{"formula": "orthorhombic Pd₅Si₃ (100)", "sg": "Amm2", "xc": "r2SCAN", "specific surface energy [J/m^2]": 1.40}
{"formula": "Sr2PbZrO6", "sg": "P21/c", "xc": "r2SCAN", "electron–phonon contribution to dE_g/dT near 300 K (r2SCAN phonons, no thermal expansion) [meV/K]": -0.627}
{"formula": "2H-SiC", "sg": "P63mc", "measured": "SiC (4H, P63mc): thermal conductivity 4.9 W/(cm K) (very high purity, lightly n-type)", "xc": "Slack's formula on r2SCAN's elastic constants", "Slack-model lattice thermal conductivity κL at room temperature [W m-1 K-1]": 246.2}
{"formula": "tetragonal Li₅Te₄I", "sg": "I4/mmm", "xc": "r2SCAN+rVV10", "atomic volume [Å3/atom]": 23.8}
{"formula": "orthorhombic MgCs₂Cl₄", "sg": "Pnma", "xc": "r2SCAN", "bulk modulus B [GPa]": 12}
{"formula": "tetragonal PaYO₄", "sg": "I4₁/amd", "case": "temperature: 300", "xc": "Boltzmann equation in PET-MAD, on a structure that the potential relaxed and DFT didn't", "proportion of lattice thermal conductivity due to interband phonon tunnelling at room temperature (Boltzmann transport, machine-learned interatomic potential) [%]": 17.68, "four-phonon scattering rate normalized to the total rate for heat-carrying phonons at room temperature (BTE with MLP force constants) [%]": 2.6, "phonon MFP at 50% of cumulative κL at room temperature from the Boltzmann transport equation with an MLIP [nm]": 5.3, "lattice thermal conductivity κa at room temperature (Boltzmann transport, ML potential) [W m-1 K-1]": 5.66, "lattice thermal conductivity along the b axis at room temperature from the Boltzmann transport equation with a machine-learning potential [W m-1 K-1]": 5.66, "MLIP-based BTE lattice thermal conductivity along c at room temperature [W m-1 K-1]": 5.48}
{"formula": "tetragonal SnNi₂Dy₂", "sg": "P4/mbm", "xc": "r2SCAN", "ρ(300 K) [μΩ·cm]": 27.6}
{"formula": "monoclinic VMg₄O₅", "sg": "C2/m", "case": "temperature: 300", "xc": "Boltzmann equation in PET-OMat, on a structure that the potential relaxed and DFT didn't", "average lattice thermal conductivity at room temperature from the Boltzmann transport equation with a machine-learned potential [W m-1 K-1]": 19.88, "maximum directional lattice thermal conductivity κ_lat at room temperature (BTE with MLIP force constants) [W m-1 K-1]": 23.71, "lattice thermal conductivity along the least conductive direction at room temperature (BTE, machine-learned potential) [W m-1 K-1]": 15.66, "max/min LTC anisotropy at room temperature (MLIP-BTE)": 1.51, "κL,avg (300 K, isotopically pure, BTE, MLIP) [W m-1 K-1]": 20.81, "average phonon linewidth-to-frequency ratio at room temperature from the Boltzmann transport equation with a machine-learned interatomic potential [%]": 0.98}
{"formula": "tetragonal Ti₃MnPb₄O₁₂", "sg": "I4mm", "xc": "r2SCAN", "theoretical density [g/cc]": 8.10, "signed distance to the hull of all other phases (positive above) [meV per atom]": 33, "cohesion energy [eV atom⁻¹]": 5.45}
{"formula": "hexagonal GaSiAsSe", "sg": "P6̄m2", "xc": "vdW-DF3-opt2", "net magnetization [μB per atom]": 0.00}
{"formula": "orthorhombic InK₅Se₄", "sg": "Pmn2₁", "xc": "r2SCAN+rVV10", "formation energy [eV atom⁻¹]": -1.26}
{"formula": "Ni2Be", "sg": "I4/mcm", "xc": "r2SCAN", "net magnetization [μB per atom]": 0.00}
{"formula": "monoclinic In₃Tl₃Se₂S₄", "sg": "C2/m", "xc": "r2SCAN", "formation energy [eV atom⁻¹]": -0.68}
{"formula": "rhombohedral Pb₃Sb₄O₉", "sg": "R3", "case": "temperature: 300", "xc": "Boltzmann equation in PET-MAD, on a structure that the potential relaxed and DFT didn't", "proportion of lattice thermal conductivity due to interband phonon tunnelling at room temperature (Boltzmann transport, machine-learned interatomic potential) [%]": 42.01, "four-phonon scattering rate normalized to the total rate for heat-carrying phonons at room temperature (BTE with MLP force constants) [%]": 17.2, "phonon MFP at 50% of cumulative κL at room temperature from the Boltzmann transport equation with an MLIP [nm]": 7.2, "lattice thermal conductivity κa at room temperature (Boltzmann transport, ML potential) [W m-1 K-1]": 0.67, "lattice thermal conductivity along the b axis at room temperature from the Boltzmann transport equation with a machine-learning potential [W m-1 K-1]": 0.67, "MLIP-based BTE lattice thermal conductivity along c at room temperature [W m-1 K-1]": 0.61}
{"formula": "tetragonal Ni₂Ti₂GeSi", "sg": "P4̄m2", "xc": "r2SCAN", "bulk modulus B [GPa]": 165}
{"formula": "hexagonal AlTi₂O", "sg": "P6₃/mmc", "case": "spin-orbit: if heavy", "xc": "isotropic Eliashberg theory in r2SCAN", "superconducting critical temperature Tc from the isotropic Eliashberg equations [K]": 1.3}
{"formula": "triclinic Sn₂In₆Cd₂AsP₉", "sg": "P1", "xc": "r2SCAN+rVV10", "theoretical density [g/cc]": 4.88, "signed distance to the hull of all other phases (positive above) [meV per atom]": 4, "cohesion energy [eV atom⁻¹]": 3.30}
{"formula": "orthorhombic Li₂Ge₂S₅", "sg": "Pmm2", "xc": "r2SCAN+D4", "theoretical density [g/cc]": 2.91, "signed distance to the hull of all other phases (positive above) [meV per atom]": 11}
{"formula": "BaPd", "sg": "Fm-3m", "xc": "r2SCAN", "atomic volume [Å3/atom]": 33.6}
{"formula": "orthorhombic Ga₂InRu", "sg": "Pmn2₁", "xc": "HSE06", "calculated bandgap [eV]": 0.71}
{"formula": "trigonal MoTe₃O₉", "sg": "P31c", "xc": "r2SCAN+rVV10, Reuss's bound at 300 K", "r2SCAN-calculated K_Reuss at room temperature [GPa]": 48.1}
{"formula": "fluorite-type Ga₂Au", "measured": "volume 18.57 Å³/atom (diffraction)", "xc": "r2SCAN", "atomic volume [Å3/atom]": 18.9}
{"formula": "cubic AlN", "sg": "F4̄3m", "case": "temperature: 300, grain: 20", "measured": "AlN (2H, P63mc): thermal conductivity 2.85 W/(cm K)", "xc": "Boltzmann equation in r2SCAN+rVV10", "average lattice thermal conductivity at room temperature from the Boltzmann transport equation with r2SCAN [W m-1 K-1]": 321.45, "smallest principal value of the lattice thermal conductivity tensor at room temperature from the Boltzmann transport equation with r²SCAN [W m-1 K-1]": 321.45, "κph anisotropy ratio (max/min, 300 K, r2SCAN-BTE)": 1.00, "average phonon linewidth-to-frequency ratio at room temperature from the Boltzmann transport equation with r2SCAN [%]": 0.17, "wave-like tunneling fraction of the lattice thermal conductivity at room temperature from the Boltzmann transport equation with r2SCAN [%]": 0.58, "average κ_lat (r2SCAN+vdW, 300 K, grain size 20 nm) [W m-1 K-1]": 40.1}
{"formula": "Ca2AsI", "sg": "R-3m", "xc": "r2SCAN+rVV10", "net magnetization [μB per atom]": 0.00}
{"formula": "orthorhombic BeF₂", "sg": "Pnma", "case": "temperature: 300", "xc": "Boltzmann equation in PET-MAD, on a structure that the potential relaxed and DFT didn't", "proportion of lattice thermal conductivity due to interband phonon tunnelling at room temperature (Boltzmann transport, machine-learned interatomic potential) [%]": 2.00, "four-phonon scattering rate normalized to the total rate for heat-carrying phonons at room temperature (BTE with MLP force constants) [%]": 14.0, "phonon MFP at 50% of cumulative κL at room temperature from the Boltzmann transport equation with an MLIP [nm]": 9.5, "lattice thermal conductivity κa at room temperature (Boltzmann transport, ML potential) [W m-1 K-1]": 10.57, "lattice thermal conductivity along the b axis at room temperature from the Boltzmann transport equation with a machine-learning potential [W m-1 K-1]": 23.86, "MLIP-based BTE lattice thermal conductivity along c at room temperature [W m-1 K-1]": 0.71}
{"formula": "monoclinic CdAg₂SiTe₂Se₂", "sg": "C2", "xc": "r2SCAN+rVV10", "theoretical density [g/cc]": 5.73, "signed distance to the hull of all other phases (positive above) [meV per atom]": 60, "cohesion energy [eV atom⁻¹]": 3.15}
{"formula": "monoclinic V₂CoK₂RbO₈", "sg": "C2/m", "xc": "r2SCAN+rVV10", "theoretical density [g/cc]": 3.71, "signed distance to the hull of all other phases (positive above) [meV per atom]": 38, "cohesion energy [eV atom⁻¹]": 5.16}
{"formula": "orthorhombic NH₄AlGeO₄", "sg": "Pna2₁", "xc": "G₀W₀@r2SCAN (with r2SCAN's spin-orbit coupling added)", "calculated minimum direct band gap (G0W0+SOC) [eV]": 7.41, "calculated difference between the direct and fundamental band gaps (G0W0+SOC) [eV]": 0.00}
{"formula": "SrCaIn4As4", "sg": "P-3m1", "xc": "r2SCAN", "bulk modulus B [GPa]": 52}
{"formula": "tetragonal BeZnS₂", "sg": "I4̄2d", "case": "temperature: 300", "xc": "HSE06", "largest eigenvalue of the κl tensor at room temperature (HSE06 + BTE) [W m-1 K-1]": 21.30, "isotropic average of κl at room temperature in the absence of isotopic disorder (HSE06 Boltzmann transport calculation) [W m-1 K-1]": 22.22, "four-phonon scattering rate normalized to the total rate for heat-carrying phonons at room temperature (BTE at the HSE06 level) [%]": 7.1, "mean free path above which phonons carry half of the heat at room temperature (Boltzmann transport, HSE06) [nm]": 247.1, "300 K lattice thermal conductivity (LTC) along a from the Peierls–Boltzmann equation using HSE06 [W m-1 K-1]": 21.30, "BTE-calculated LTC along the b axis at room temperature using HSE06 [W m-1 K-1]": 21.30}
{"formula": "trigonal Be₃ZnSe₄", "sg": "P3m1", "case": "carriers: holes", "xc": "PBEsol, with HSE06's band energies", "mobility of holes along the most favourable axis, computed using full matrix elements [cm²/(V s)]": 140, "μh ⊥ c (tetragonal, trigonal or hexagonal) [cm²/(V s)]": 140, "c-axis hole mobility (tetragonal, trigonal or hexagonal crystal) [cm²/(V s)]": 8, "hole weighted mobility μw (mobility × DOS mass^(3/2)) [cm²/(V s)]": 69, "hole momentum relaxation time [fs]": 33, "p-type Seebeck coefficient magnitude predicted by that model for 10¹⁸ carriers/cm³ [μV/K]": 410}
{"formula": "trigonal Al₂GaC", "sg": "P3̄m1", "xc": "r2SCAN, from the Fermi surface", "mean intraband plasma frequency [eV]": 5.18}